Q: What does GFN1-xTB (tight binding) give for monoclinic ordered MoS₀.₂₅Se₁.₇₅ in #6 (+1.5% biaxial strain in (001), no Poisson relaxation) (remark: doubtful: it relaxed to a cell whose proportions differ from the given one's by over 8%)?
A: The CBM effective mass is 0.94 m_e.

Q: What does r2SCAN give for YSc2In2N5 in Imm2 (+2% biaxial strain in the (001) plane, other dimensions held) (remark: doubtful)?
A: The hole effective mass m_h* harmonically averaged over directions is 0.369 m_e.

Q: What does PET-MAD-S 1.6 (machine-learned potential) give for monoclinic Ti₃MoSi₃Ge in #6 ((001) biaxial strain, ε = +1.5%)?
A: The V/N is 15.0 Å³/atom.

Task: estimate the LDA result for tetragonal In₂GaAs₃ in #119.
Answer: V/N 25.6 Å³/atom

Task: estimate the LDA result for trigonal RuSe₂ in #164.
Answer: formation energy -0.18 eV atom⁻¹
Experiment gives RuSe2 (pyrite type, Pa-3) a formation enthalpy of -161.5 kJ/mol (298 K).

Q: What does PBE give for trigonal InVCSn in #156 (at 0.5 GPa)?
A: The unit-cell edge length a is 3.465 Å, the lattice constant c is 7.613 Å, the volumetric mass density is 6.219 g/cc, the mean NN distance is 2.156 Å, the shortest Sn–neighbor distance in the first coordination shell is 2.872 Å and the longest Sn bond length in the first coordination shell is 2.888 Å.

Q: What does LDA give for rhombohedral GeSc₂Te₄ in #166?
A: The formation energy is -0.90 eV atom⁻¹.

Q: What does PBE give for trigonal AuCuSbBi in #156 (remark: doubtful)?
A: The average Fermi velocity is 8.129 10⁵ m/s.

Q: What does PBEsol give for tetragonal ordered Si₁.₅Ge₀.₅C in #119 (uniaxial [110] strain of -0.8%)?
A: The unit-cell edge length a is 3.252 Å, the lattice constant c is 14.83 Å, the volumetric mass density is 3.830 g/cc, the mean NN distance is 1.986 Å, the shortest Ge–neighbor distance in the first coordination shell is 2.317 Å and the longest Ge bond length in the first coordination shell is 2.317 Å.

Q: What does PET-OMat-S (machine-learned potential) give for trigonal Cd₆S₄SeTe in #156?
A: The V/N is 28.3 Å³/atom.

Q: What does PBEsol give for orthorhombic PbSi₃C₂Ge₂ in #35 (at 5 GPa)?
A: The electronic density of states near the Fermi level (within about 0.2 eV) is 0.261 states/eV per atom.

Q: What does PBEsol give for rhombohedral CdPtH₆ in #148?
A: The V/N is 8.9 Å³/atom.

Q: What does PBE give for orthorhombic TmVP₄ in #55?
A: The unit-cell edge length a is 8.985 Å, the b-axis length is 13.98 Å and the lattice constant c is 3.404 Å.

Q: What does MACE-MPA-0 (machine-learned potential) give for trigonal Ga₂AlP₃ in #156 ((112̄0) biaxial strain, ε = +0.5%)?
A: The E_strained − E_unstrained is 0.532 meV atom⁻¹ and the average in-plane stress (σ_xx + σ_yy)/2 (tensile > 0) is 0.815 GPa.

Task: estimate the GW (G0W0@PBE) result for cubic SrZrO₃.
Answer: calculated energy gap 4.95 eV

Q: What does PBE+D3 give for hexagonal ordered In₀.₅Ga₀.₅Se in #187?
A: The V/N is 27.5 Å³/atom.

Q: What does GFN1-xTB (tight binding) give for Ge3C in P-6m2?
A: The B_0 is 75 GPa.

Task: estimate the PBEsol result for monoclinic Ti₄W₃IrSi₈ in #6 (uniaxial [010] strain of +1%).
Answer: electronic density of states near the Fermi level (within about 0.4 eV) 0.616 states/eV per atom, E_strained − E_unstrained 0.585 meV atom⁻¹ and applied uniaxial stress (σ > 0 for tension) 1.476 GPa

Task: estimate the PBE result for monoclinic NbTi₃O₈ in #12.
Answer: net magnetization 0.04 μB per atom

Task: estimate the GW (G0W0@PBE) result for trigonal WSTe in #164.
Answer: calculated direct band gap 1.940 eV

Q: What does LDA give for trigonal LaNdO₃ in #156 ((0001) biaxial strain, ε = +1.6%)?
A: The net magnetization is 0.60 μB per atom.

Q: What does LAK give for orthorhombic Ru₂Ga in #65?
A: The electronic density of states near the Fermi level (within about 0.4 eV) is 0.955 states/eV per atom.

Q: What does LDA (VWN) give for tetragonal HgClI in #115?
A: The calculated energy gap is 0.57 eV.

Q: What does SevenNet-0 (machine-learned potential) give for tetragonal SrRu₂As₂ in #139 (uniaxial [100] strain of -2%)?
A: The V/N is 20.1 Å³/atom.

Q: What does PET-OMat-S (machine-learned potential) give for orthorhombic SrCaAsI in #25?
A: The B_0 is 19 GPa.

Task: estimate the MS2 result for rhombohedral Zr₆CN₃ in #146 (remark: doubtful: it includes the strain energy of another functional's geometry).
Answer: formation energy -1.33 eV atom⁻¹

Task: estimate the PBEsol result for tetragonal Pr₂AuO₄ in #139 (in the unit cell of La₂AuO₄).
Answer: net magnetization 0.55 μB per atom

Task: estimate the PET-OMAD-S (machine-learned potential) result for rhombohedral ordered In₀.₅Ga₁.₅O₃ in #146 (uniaxial [0001] strain of +1.2%).
Answer: V/N 10.5 Å³/atom

Task: estimate the PBEsol result for tetragonal SrCo₂Ge₂ in #139.
Answer: volumetric mass density 6.880 g/cc, mean NN distance 2.488 Å, unit-cell edge length a 3.975 Å, lattice constant c 10.71 Å and average of the 16 shortest interatomic distances from the Sr site 3.259 Å
Experimentally, it has a = 4.075, c = 10.681 Å (polycrystal, powder X-ray diffraction).

Task: estimate the Stillinger-Weber (force field) result for rhombohedral ordered ZnSe₀.₈₇₅Te₀.₁₂₅ in #160 (uniaxial [0001] strain of -0.75%).
Answer: E_strained − E_unstrained 0.331 meV atom⁻¹ and applied uniaxial stress (σ > 0 for tension) -0.595 GPa

Task: estimate the HSE06@PBE result for InGaO3 in R3c (-0.8% uniaxial strain along [11-20]).
Answer: calculated energy gap 3.36 eV
Experimentally, unstrained InGaO3 (β-Ga2O3 type, C2/m) has a band gap of 3.3 eV (approximate).

Task: estimate the PBE result for monoclinic YSc₄N₅ in #12 ((010) biaxial strain, ε = -3%).
Answer: V/N 11.7 Å³/atom